Simulation summary

r²SCAN+rVV10 predicts that trigonal La4Rh2Br3 (No. 164) has a barrier height for layer gliding of 1.15 meV/Å² and a sliding barrier ΔE_slide (larger value if there are two inequivalent gaps) of 1.15 meV/Å².

DFT (r2SCAN) gives orthorhombic Ca3Pd2Sn2 (No. 57) a crystallographic density Dx of 5.44 g/cm^3, a formation energy ΔEcp relative to the most competing phases of -28 meV per atom, an E_coh per atom of 3.84 eV/atom and a total DOS at the Fermi energy of 0.41 per eV per atom.

DFT (r2SCAN) predicts that tetragonal CaAg2SnSe4 (No. 82) has a calculated E_gap of 1.0 eV.

r²SCAN+rVV10 gives tetragonal La3GaSeBr2 (No. 123) a formation energy per atom of -1.7 eV/atom.

RPBE gives cubic Al3Si (111) (No. 221) (slab: large) a RPBE adsorption energy of F of -1.285 eV.

r²SCAN+rVV10 gives orthorhombic TiMoTc (151) (No. 63) a WF of 4.3 eV.

DFT (r2SCAN) gives Y3Ni7Ge4 (C2/m) a calculated E_gap of 0.0 eV.

r²SCAN+rVV10 gives trigonal Sr2Bi2S5 (No. 164) a shear modulus μ of 25 GPa and a Young's modulus E of 61 GPa.

hybrid DFT (HSE06) gives trigonal K2In4O7 (No. 162) a calculated lowest direct bandgap of 3.01 eV and a bandgap calculated with spin–orbit coupling (SOC) of 2.97 eV.

r²SCAN, with faces that a learned potential relaxed and DFT didn't predicts that ScHf3Si4 (Pm) has an energy of formation of a 5 nm nanocrystal based on surface slabs optimised with an ML potential instead of DFT of -0.580 eV/atom.

DFT (LDA) gives ZrGeTe (P4/nmm) a shear modulus μ of 67 GPa and a Young's modulus E of 165 GPa.

r²SCAN, from the Fermi surface gives rocksalt ZrN (No. 225) a mean plasma frequency of 8.93 eV. In experiments on ZrN (Fm-3m), the plasma energy is 7.35 eV (film, 295 K, Drude-Lorentz fit to published optical spectra).

DFT (r2SCAN) predicts that the (001) surface of HoCo2Ge2 (I4/mmm) has an adsorption energy of the undissociated H2 molecule with the r²SCAN meta-GGA of -0.16 eV.

DFT (r2SCAN) gives monoclinic NaSrBi2 (No. 12) (no spin) a formation energy per atom of -0.6 eV/atom.

r²SCAN+U+rVV10 gives spinel Ag2MoO4 (100) (remark: may be polar) a surface formation energy of 1.0 J m-2.

DFT (r2SCAN) gives trigonal Fe2Si3 (No. 164) a magnetic moment of 0.0 μB per atom.

r²SCAN+U gives orthorhombic BaMnF4 (No. 36) a crystallographic density Dx of 4.66 g/cm^3 and a formation energy ΔEcp relative to the most competing phases of -5 meV per atom. Experimentally, it has a density of 4.59 g/cm³.

r²SCAN+rVV10 predicts that orthorhombic Sr3Rh2Sb2 (010) (No. 57) has a surface formation energy of 1.0 J m-2.

the study of adsorption in the RPA (on RPBE's orbitals and structures) gives tetragonal YZrGa (001) (No. 139) an E_top − E_other for CO (RPA, most favorable other site) of 0.60 eV.

DFT (r2SCAN) predicts that hexagonal HfZn3 (No. 194) has a crystallographic density Dx of 9.94 g/cm^3, a formation energy ΔEcp relative to the most competing phases of 8 meV per atom, an E_coh per atom of 2.93 eV/atom and a total DOS at the Fermi energy of 0.45 per eV per atom.

DFT (r2SCAN) predicts that trigonal KPd2Se3 (No. 164) has a crystallographic density Dx of 5.24 g/cm^3, a formation energy ΔEcp relative to the most competing phases of 5 meV per atom and an E_coh per atom of 3.47 eV/atom.

r²SCAN+rVV10 predicts that rhombohedral KYbSe2 (0001) (No. 166) has a surface formation energy of 0.6 J m-2.

r²SCAN+rVV10 predicts that cubic RuO4 (No. 218) has a volume per atom of 14 Å³ per atom.

DFT (r2SCAN) gives hexagonal PtTl (No. 194) a crystallographic density Dx of 15.18 g/cm^3, a formation energy ΔEcp relative to the most competing phases of -42 meV per atom and a total DOS at the Fermi energy of 0.29 per eV per atom.